Simulation summary

| crystal | symmetry | case | functional | remark | result | experiment |
|---|---|---|---|---|---|---|
| PdCo3 | P63/mmc | spins 120° order | DFT (LDA) | - | magnetic moment 0.00 μB/atom | - |
| TiTa5Ge3 | R3 | +1.6% biaxial strain in the (0001) plane | r²SCAN+SOC | - | density of states within about 0.2 eV of the Fermi level 0.435 states/eV per atom | - |
| C5 N4 | R3c, rhombohedral | - | HLE17 | - | calculated smallest direct gap 6.498 eV | - |
| Mo5 Ta2 V1 | I4/mmm, tetragonal | - | MS-PBEl | - | volume 15.8 Å³/atom | - |
| Co2 Np1 | Fd-3m, cubic | - | MS-PBEl | - | calculated band gap 0.00 eV | - |
| In3 N4 Sc1 | P-43m, cubic | - | DFT-r2SCAN | - | bulk modulus 142 GPa | - |
| La1 Se1 Te1 Tl1 | P-6m2, hexagonal | - | mBEEF | - | volume 35.8 Å³/atom | - |
| C12H8N2O4 | P-1, triclinic | - | r²SCAN+D3(BJ)-ATM | - | volume 9.3 Å³/atom | volume = 9.78 Å³/atom (298 K, diffraction) |
| F6 K1 Ta1 | P4_2/mcm, tetragonal | - | DFT-HSE06 | - | formation energy -3.41 eV/atom | - |
| TiRuRhAl | F-43m | +2.4% biaxial strain in the (110) plane, other dimensions held | DFT-r2SCAN | - | density of states within about 0.2 eV of the Fermi level 0.059 states/eV per atom; energy relative to the unstrained cell 23.95 meV/atom; mean in-plane stress, positive in tension 11.36 GPa | - |
| Be2 Cd3 Se5 | Imm2, orthorhombic | - | SevenNet-0+D3(BJ) (machine-learned potential) | without LO-TO splitting | highest zone-center phonon 509 cm-1 | - |
| PbSn2Se3 | Immm | +2.25% biaxial strain in the (001) plane | DFT-HSE06 | - | volume 28.8 Å³/atom | - |
| Cd4 Se1 Te4 Zn1 | R3m, rhombohedral | - | AM05 | - | electron effective mass 0.06 m_e | - |
| delafossite AgInO2 | R-3m | +3.6% shear strain between [11-20] and [0001] | DFT-r2SCAN | - | calculated smallest direct gap 1.486 eV | unstrained AgInO2 (3-layer polytype, R-3m): smallest direct gap = 3.0 eV (powder, diffuse reflectance) |
| Ga2 O2 Sn1 Ti5 | Amm2, orthorhombic | - | HSE12s | - | calculated band gap 0.00 eV | - |
| Cl6 Mg2 Pb1 | P-31m, trigonal | under +2.25% shear between [1-100] and [11-20] | DFT-PBEsol | - | median energy of the optical transitions 8.490 eV; energy relative to the unstrained cell 0.633 meV/atom; shear stress 0.364 GPa | - |
| Lu1 Ni5 | P6/mmm, hexagonal | - | SevenNet-0 (machine-learned potential) | - | formation energy -0.35 eV/atom | - |
| BaAgZn2 | R-3m | - | DFT-r2SCAN | - | formation energy -0.21 eV/atom | - |
| Au1 Ga4 In1 Se8 | P-42m, tetragonal | - | DFT-PBEsol | - | lowest optical phonon at the zone centre (negative if imaginary) 29.03 cm⁻¹ | - |
| RbLiZnS2 | I-4m2 | - | SCAN+rVV10 | - | formation energy -1.36 eV/atom | - |
| As1 Co1 Sc2 | Amm2, orthorhombic | -1.2% isotropic strain within the (010) plane | DFT-r2SCAN | - | volume 17.1 Å³/atom | - |
| Na2 Sb1 Sc1 Se4 | P2/m, monoclinic | - | DD-r²SCANH | - | calculated smallest direct gap 2.039 eV | - |
| Ag1 Al1 Ti1 | P6_3/mmc, hexagonal | - | PET-OMat-S (machine-learned potential) | - | elastic constant C44 44.26 GPa; Poisson's ratio (Hill average) 0.282; longitudinal speed of sound in a polycrystal 5.446 km/s; transverse speed of sound in a polycrystal 3.001 km/s; elastic Debye temperature 389.1 K | - |
| F6 Li2 Ti1 | P4_2/mnm, tetragonal | +2.4% isotropic strain within the (100) plane | DFT (LDA) | doubtful: the cell may not be fully relaxed | calculated band gap 4.51 eV | - |